With PET-OMat-S (machine-learned potential), we obtain for LuNi4Ga (F-43m) an average volume per atom of 13.4 Å³ per atom. Calculations on Mn4Pt4BiSb3 (P-43m) with PET-OMat-S (machine-learned potential) yield an average volume per atom of 20.5 Å³ per atom. With DFT-HSE06, we obtain for LaHf3 (P-6m2) an average volume per atom of 25.5 Å³ per atom. Calculations on NbNiCuAl (P63mc) with rVV10 yield an average volume per atom of 14.3 Å³ per atom. With PET-OMAD-S (machine-learned potential), we obtain for NbRuMo4 (Cmm2) an average volume per atom of 15.4 Å³ per atom. With DFT-r2SCAN, we obtain for CaCd3O4 (Pm-3m) an average volume per atom of 13.2 Å³ per atom. With SG4, we obtain for Sc4Mo2AsTe (Cmmm) an average volume per atom of 20.3 Å³ per atom. Calculations on Rb3TeF (Pm-3m) with r2SCAN+D4 yield an average volume per atom of 33.4 Å³ per atom. With PET-OMAD-S (machine-learned potential), we obtain for SrAuCuSi2 (I-4m2) ([001] axis strained uniaxially by +0.8%) an average volume per atom of 18.1 Å³ per atom. With DFT-r2SCAN, we obtain for Ba2LuPO6 (Fm-3m) (biaxially strained by -0.8% in the (001) plane) an average volume per atom of 12.5 Å³ per atom. With DFT-PBEsol, we obtain for MgSc2Au (Fm-3m) an average volume per atom of 20.0 Å³ per atom. Calculations on W2ZnO4 (Fd-3m) (-1.5% biaxial strain in the (111) plane) with PET-MAD-S 1.6 (machine-learned potential) yield an average volume per atom of 11.1 Å³ per atom. Calculations on Ga2Hf2O7 (C2/m) with DFT-PBEsol yield an average volume per atom of 12.2 Å³ per atom. With r2SCAN+SOC, we obtain for HfZr2TaN4 (P3m1) an average volume per atom of 11.5 Å³ per atom. With vdW-DF3-opt1, we obtain for MgPb2SnSe4 (P2/m) an average volume per atom of 26.2 Å³ per atom. With DFT-PBEsol, we obtain for TaNi6Sn (P4/mmm) an average volume per atom of 12.2 Å³ per atom. With DFT (LDA), we obtain for AgLa2C3O9F (P-6m2) an average volume per atom of 11.7 Å³ per atom. With MACE-MPA-0 (machine-learned potential), we obtain for MgSc2SeSTe2 (P1) an average volume per atom of 32.8 Å³ per atom. With PET-OMat-S (machine-learned potential), we obtain for LuPt2Si2 (I4/mmm) an average volume per atom of 17.0 Å³ per atom. Experiment gives LuPt2Si2 (I4/mmm) a volume of 16.67 Å³/atom (diffraction). With DFT-r2SCAN, we obtain for Cs2AuAs (Cmcm) (at 8 GPa) an average volume per atom of 28.9 Å³ per atom. With DFT-HSE06, we obtain for Hf2N2Te (Immm) an average volume per atom of 18.9 Å³ per atom. With PET-OMat-S (machine-learned potential), we obtain for Y2S3 (C2/m) an average volume per atom of 26.0 Å³ per atom. Experiment gives Y2S3 (P21/m) a volume of 23.57 Å³/atom (293 K, diffraction). Calculations on Cs2CaZnAs2 (P-4m2) with DFT-HSE06 yield an average volume per atom of 32.9 Å³ per atom. Calculations on Sc2SeTe2 (R-3m) with rVV10 yield an average volume per atom of 28.0 Å³ per atom. With DFT-r2SCAN, we obtain for MgAg2In (Fm-3m) an average volume per atom of 18.7 Å³ per atom. With rVV10, we obtain for GeF4 (germanium tetrafluoride) (I-43m) (at 6 GPa) an average volume per atom of 12.6 Å³ per atom. Calculations on MgZn2In2O6 (R3m) with DFT-HSE06 yield an average volume per atom of 12.7 Å³ per atom. Calculations on CaO2 (calcium peroxide) (C2/c) (biaxially strained by -1.5% in the (001) plane) with DFT-r2SCAN yield an average volume per atom of 12.2 Å³ per atom. With AM05, we obtain for WPtCu (P4/nmm) an average volume per atom of 13.9 Å³ per atom. Calculations on BaRhAg2 (R-3m) with r2SCAN+SOC yield an average volume per atom of 25.3 Å³ per atom. With r2SCAN+SOC, we obtain for TiTaW2Si2 (Fmm2) an average volume per atom of 14.9 Å³ per atom. Calculations on Ba2Sb (I4/mmm) with DFT-r2SCAN yield an average volume per atom of 43.7 Å³ per atom.